When Cu₃HgC [#221] is calculated with PBE, the density is 10.39 g cm⁻³, the average nearest-neighbor distance ⟨dNN⟩ is 2.170 Å, the cell length a is 4.009 Å and the mean distance d_avg of the 2 nearest atoms from the Cu site is 2.004 Å.
We ran PBE on Ru2Pt2GeSi3 [Pm] and found that its formation energy per atom is -0.60 eV per atom.
When CdSnP₂ [#160] is calculated with PET-MAD-S 1.6 (machine-learned potential), the formation energy per atom is -0.11 eV per atom. In the lab, CdSnP2 (I-42d) shows a formation enthalpy of -89.8 kJ/mol.
When Ba₂ZrSnO₆ [#225] (biaxially strained by +2% in the (001) plane) is calculated with PBEsol, the calculated direct band gap is 3.370 eV. When unstrained BaZr0.5Sn0.5O3 (alloy, Pm-3m) is measured, the band gap is 4.2 eV (UV-vis diffuse reflectance at room temperature).
We ran MACE-MPA-0 (machine-learned potential) on Mg2Co3Ni3C2 [P4mm] and found that its bulk modulus B0 is 160 GPa.
We ran PBEsol on Rb2InScF6 [Fm-3m] and found that its hole eff. mass (directional harmonic avg.) is 1.093 m_0.
We ran vdW-DF-cx on Sr₂HfTiO₆ [#38] (biaxially strained by -0.75% in the (001) plane) (remark: doubtful) and found that its hole eff. mass (directional harmonic avg.) is 1.285 m_0.
When sellaite (MgF₂) (at 10 GPa) is calculated with PBEsol, the volume is 10.1 A^3/atom. In experiments on MgF2 (P42/mnm) at ambient pressure, the volume is 10.73 Å³/atom (diffraction).
When Pb4SSeTe2 [C2/m] (+1.5% uniaxial strain along [100], other dimensions held) is calculated with PET-OMat-S (machine-learned potential), the strain-induced change in total energy is 1.422 meV atom⁻¹ and the axial stress under uniaxial loading (tensile positive) is 0.930 GPa.
We ran PBE on willemite-II Si3N4 [I-43d] (+3.38% shear strain between [001] and [110]) (remark: doubtful) and found that its hole eff. mass (directional harmonic avg.) is 1.262 m_0.
We ran PET-OMAD-S (machine-learned potential) on Cu2ZrBi2 [P-3m1] and found that its single-crystal elastic constant C44 is 8.11 GPa, its Poisson's ratio (Voigt–Reuss–Hill average) is 0.312, its polycrystalline longitudinal sound velocity is 2.646 km/s, its transverse wave speed cT in a polycrystalline solid is 1.383 km/s and its Debye temperature derived from elastic moduli is 162.9 K.
When TaNb₂P₃ [#164] is calculated with SevenNet-0 (machine-learned potential), the single-crystal elastic constant C44 is 43.34 GPa.
When CaCO₃ [#40] (biaxially strained by -1% in the (001) plane) is calculated with PBE+D3(BJ), the calculated direct band gap is 4.898 eV.
We ran PBE on SnP₃ [#166] (remark: without LO-TO splitting) and found that its maximum zone-center phonon frequency (no LO-TO splitting) is 391 cm^-1.
We ran PBEsol on Cs6ZnSnTe6 [Cm] and found that its density is 4.376 g cm⁻³, its average nearest-neighbor distance ⟨dNN⟩ is 3.113 Å, its cell length a is 10.14 Å, its b is 15.00 Å, its c lattice constant is 8.941 Å and its β angle of the conventional unit cell is 102.8 deg.
We ran r2SCAN on 18R-ZnS (R3m starting geometry (form 1)) and found that its calculated bandgap is 2.59 eV. In the lab, ZnS (sphalerite, F-43m) shows a band gap of 3.8 eV (p-type).
When cubic ZrO₂ [#225] is calculated with HSE06@PBE, the calculated direct band gap is 5.592 eV. Measurements on ZrO2 (monoclinic, P21/c) find a smallest direct gap of 5.3 eV (electron energy loss spectroscopy).
When TiSnS4 [Imma] (+1.5% biaxial strain in the (100) plane, other dimensions held) is calculated with PBE, the average nearest-neighbor distance ⟨dNN⟩ is 2.490 Å, the minimum first-shell coordination distance d_min of S is 2.444 Å and the maximum first-shell bond length around sulfur is 2.654 Å.
When CoIr₂NiAl₄ [#107] is calculated with r²SCAN+rVV10, the electronic density of states near the Fermi level (within about 0.2 eV) is 0.345 states/eV per atom.
When MgSn₂ZnO₄ [#156] is calculated with PBEsol, the formation energy per atom is -1.47 eV per atom.
When CaMn₄O₈ [#166] is calculated with PBEsol, the calculated bandgap is 0.00 eV.
We ran EAM (force field) on PtAgPb [#74] (remark: doubtful: it relaxed to a cell whose proportions differ from the given one's by over 8%) and found that its modulus of rigidity (Hill average) is 19.51 GPa, its VRH Young's modulus is 54.20 GPa, its Poisson's ratio (Voigt–Reuss–Hill average) is 0.390, its polycrystalline longitudinal sound velocity is 2.783 km/s, its transverse wave speed cT in a polycrystalline solid is 1.184 km/s and its Debye temperature derived from elastic moduli is 146.1 K.
We ran PBEsol on MnVO₃ [#148] (at 3 GPa) and found that its maximum local spin moment is 3.884 μ_B.
When VPt₂Si₃ [#26] is calculated with LDA (VWN), the electronic density of states near the Fermi level (within about 0.4 eV) is 0.322 states/eV per atom.